Computed values

Sr₂PbMgNb₂O₉ (space group P3̄m1), at 10 GPa by PBE → a-axis lattice constant 5.603 Å, cell length c 6.863 Å, density 6.555 g/cc, mean nearest-neighbor separation 2.116 Å, distance from magnesium to the closest atom in its first coordination shell 2.001 Å, maximum first-shell Mg–neighbour separation r_max 2.001 Å
GeSi5N8 (space group R-3m) by PBEsol → a-axis lattice constant 5.526 Å, cell length c 13.60 Å, density 4.502 g/cc, mean nearest-neighbor separation 1.817 Å
WC-type niobium nitride, biaxially strained by +1.5% in the (112̄0) plane by PBE → a-axis lattice constant 2.987 Å, cell length c 2.924 Å, density 7.949 g/cc, mean nearest-neighbor separation 2.247 Å, distance from nitrogen to the closest atom in its first coordination shell 2.247 Å, maximum first-shell N–neighbour separation r_max 2.266 Å; vs lab value: unstrained NbN (NaCl type, Fm-3m): density 8.4 g/cm³; unstrained NbN (WC type, P-6m2): a = 2.95 Å (Nb-rich limit of homogeneity range)
SiGe (space group Pm) by PBE → a-axis lattice constant 6.508 Å, b lattice parameter 3.943 Å, cell length c 6.829 Å, density 3.817 g/cc, mean nearest-neighbor separation 2.404 Å, β (conventional cell) 90.02 degrees
YAl₃O₆ (space group C2/m), biaxially strained by -1.2% in the (001) plane by r2SCAN → a-axis lattice constant 10.55 Å, b lattice parameter 3.216 Å, cell length c 6.894 Å, density 3.951 g/cc, mean nearest-neighbor separation 1.821 Å, distance from yttrium to the closest atom in its first coordination shell 2.214 Å
SnGeSi₁₀ (space group Cm), biaxially strained by -1.2% in the (010) plane by PBE → a-axis lattice constant 20.30 Å, b lattice parameter 3.972 Å, cell length c 6.756 Å, density 3.055 g/cc, mean nearest-neighbor separation 2.362 Å, distance from tin to the closest atom in its first coordination shell 2.516 Å
zinc-blende boron phosphide (space group F4̄3m) by PBEsol → a-axis lattice constant 4.523 Å, density 3.000 g/cc, mean nearest-neighbor separation 1.958 Å, shortest interatomic distance involving B 1.958 Å; vs lab value: a = 4.538 Å, density 2.9 g/cm³ (sphalerite, low-temperature form)
zinc-blende cadmium sulfide (space group F4̄3m) by PBE+D3(BJ) → a-axis lattice constant 5.855 Å, density 4.782 g/cc, mean nearest-neighbor separation 2.535 Å, shortest interatomic distance involving Cd 2.535 Å; vs lab value: a = 5.81 Å (zincblende, 298 K), density 4.82 g/cm³ (cubic)
I-gold(I) bromide, biaxially strained by +2% in the (110) plane by PBE+D3(BJ) → a-axis lattice constant 6.986 Å, cell length c 9.254 Å, density 8.155 g/cc, mean nearest-neighbor separation 2.436 Å, distance from bromine to the closest atom in its first coordination shell 2.436 Å, maximum first-shell Br–neighbour separation r_max 2.436 Å; vs lab value: unstrained AuBr (I41/amd): a = 6.94, c = 9.252 Å (diffraction); unstrained AuBr (phase not stated): density 7.9 g/cm³
Ba₅Mn₅O₁₄ (space group P3̄m1) by PBE+U → a-axis lattice constant 5.814 Å, cell length c 12.05 Å
Al₈Te₂Se₅S (space group Pm), ε_[100] = +4.5%, uniaxial by PBE+D3(BJ) → a-axis lattice constant 6.847 Å, b lattice parameter 3.763 Å, cell length c 16.39 Å, density 3.531 g/cc, mean nearest-neighbor separation 2.477 Å, distance from selenium to the closest atom in its first coordination shell 2.463 Å
AlN (space group Fm-3m), +2% uniaxial strain along [111] by PBEsol → a-axis lattice constant 4.078 Å, density 4.014 g/cc, mean nearest-neighbor separation 2.039 Å, distance from nitrogen to the closest atom in its first coordination shell 2.039 Å, maximum first-shell N–neighbour separation r_max 2.039 Å, average lateral strain -0.136 %; vs lab value: unstrained AlN (rocksalt, Fm-3m): a = 4.04 Å; unstrained AlN (wurtzite, P63mc): density 3.26 g/cm³ (300 K)
LiSbTe₂ (space group P3̄m1), ε_[0001] = -2%, uniaxial by PBEsol → a-axis lattice constant 4.285 Å, cell length c 6.830 Å, density 5.869 g/cc, mean nearest-neighbor separation 2.977 Å, distance from antimony to the closest atom in its first coordination shell 3.068 Å, maximum first-shell Sb–neighbour separation r_max 3.068 Å
CdSn₂CuO₄ (space group P4mm) by rev-vdW-DF2 → a-axis lattice constant 3.895 Å, cell length c 8.612 Å, density 6.067 g/cc, mean nearest-neighbor separation 2.139 Å, distance from oxygen to the closest atom in its first coordination shell 1.965 Å, maximum first-shell O–neighbour separation r_max 2.314 Å
EuLuCl₆ (space group P6̄) by PBEsol → a-axis lattice constant 7.332 Å, cell length c 3.982 Å, density 4.834 g/cc, mean nearest-neighbor separation 2.769 Å
BaHfInGe₂ (space group Cmmm) by PBE → a-axis lattice constant 11.22 Å, b lattice parameter 11.58 Å, cell length c 3.949 Å, density 7.457 g/cc, mean nearest-neighbor separation 2.845 Å
NaCr₃F₁₀ (space group Fdd2) by PBE+U → a-axis lattice constant 13.01 Å, b lattice parameter 15.83 Å, cell length c 7.498 Å
HfTiSi₄ (space group Amm2), biaxially strained by -2.4% in the (010) plane by PBE → a-axis lattice constant 3.530 Å, b lattice parameter 3.677 Å, cell length c 13.79 Å, density 6.285 g/cc, mean nearest-neighbor separation 2.521 Å, distance from hafnium to the closest atom in its first coordination shell 2.655 Å
WMoAl₁₀ (space group P312), ε_[11̄00] = -1%, uniaxial by PBE → a-axis lattice constant 4.878 Å, cell length c 8.899 Å, density 4.946 g/cc, mean nearest-neighbor separation 2.753 Å, distance from molybdenum to the closest atom in its first coordination shell 2.749 Å, maximum first-shell Mo–neighbour separation r_max 2.835 Å
Cd₃S₂Te (space group P3m1) by PBE → a-axis lattice constant 4.347 Å, cell length c 10.70 Å, density 5.015 g/cc, mean nearest-neighbor separation 2.609 Å
BiRuO₃ (space group P4mm) by PBEsol → a-axis lattice constant 4.037 Å, cell length c 3.849 Å, density 9.479 g/cc, mean nearest-neighbor separation 2.058 Å
InVP₂I₂ (space group P6̄m2) by PBE+D3(BJ) → a-axis lattice constant 3.768 Å, cell length c 12.29 Å, density 5.288 g/cc, mean nearest-neighbor separation 2.674 Å
ZrCr₃N₄ (space group Cmmm), at 9 GPa by PBE → a-axis lattice constant 5.918 Å, b lattice parameter 8.450 Å, cell length c 3.041 Å, density 6.623 g/cc, mean nearest-neighbor separation 2.076 Å, distance from nitrogen to the closest atom in its first coordination shell 2.027 Å
SnSi₆C₇ (space group R3m), ε_[0001] = +1.2%, uniaxial by PBEsol → a-axis lattice constant 3.145 Å, cell length c 54.94 Å, density 3.931 g/cc, mean nearest-neighbor separation 1.909 Å, distance from silicon to the closest atom in its first coordination shell 1.855 Å, maximum first-shell Si–neighbour separation r_max 1.924 Å
Ga₅As₄Sb (space group Cm), ε_[010] = +3%, uniaxial by PBEsol → a-axis lattice constant 13.49 Å, b lattice parameter 4.215 Å, cell length c 9.947 Å, density 5.234 g/cc, mean nearest-neighbor separation 2.482 Å, distance from antimony to the closest atom in its first coordination shell 2.614 Å
Zn₃CTe (space group Pmmm), at 16 GPa by LDA → a-axis lattice constant 3.146 Å, b lattice parameter 3.718 Å, cell length c 6.138 Å, density 7.766 g/cc, mean nearest-neighbor separation 2.071 Å, distance from tellurium to the closest atom in its first coordination shell 2.577 Å
Ba₂SrTi₃O₉ (space group Cm), biaxially strained by +0.5% in the (001) plane by r2SCAN → a-axis lattice constant 9.827 Å, b lattice parameter 5.655 Å, cell length c 6.880 Å, density 5.645 g/cc, mean nearest-neighbor separation 2.064 Å, distance from strontium to the closest atom in its first coordination shell 2.701 Å
mitrofanovite Pt₃Te₄, biaxially strained by +0.8% in the (0001) plane by PBE+D3(BJ) → a-axis lattice constant 4.037 Å, cell length c 34.51 Å, density 11.21 g/cc, mean nearest-neighbor separation 2.657 Å, distance from tellurium to the closest atom in its first coordination shell 2.624 Å, maximum first-shell Te–neighbour separation r_max 2.701 Å; vs lab value: unstrained Pt3Te4 (trigonal layered mitrofanovite, R-3m): a = 3.99, c = 35.4 Å (single crystal, hexagonal setting, synchrotron X-ray diffraction)
stannite CZTS, ε_[001] = +0.8%, uniaxial by r2SCAN → a-axis lattice constant 5.386 Å, cell length c 10.94 Å, density 4.598 g/cc, mean nearest-neighbor separation 2.322 Å, distance from sulfur to the closest atom in its first coordination shell 2.298 Å, maximum first-shell S–neighbour separation r_max 2.439 Å; vs lab value: unstrained Cu2ZnSnS4 (kesterite, I-42m): a = 5.427, c = 10.848 Å (powder, X-ray diffraction), density 4.567 g/cm³ (powder, X-ray density, X-ray diffraction)
Zn₂SSe (space group P4̄m2) by PBE → a-axis lattice constant 3.949 Å, cell length c 5.587 Å, density 4.607 g/cc, mean nearest-neighbor separation 2.398 Å
K5Mn2Tl11 (space group Amm2) by PBE → a-axis lattice constant 5.745 Å, b lattice parameter 17.33 Å, cell length c 12.71 Å
NbSi₄C₅ (space group Imm2) by PBEsol → a-axis lattice constant 3.105 Å, b lattice parameter 15.99 Å, cell length c 4.435 Å, density 4.002 g/cc, mean nearest-neighbor separation 1.900 Å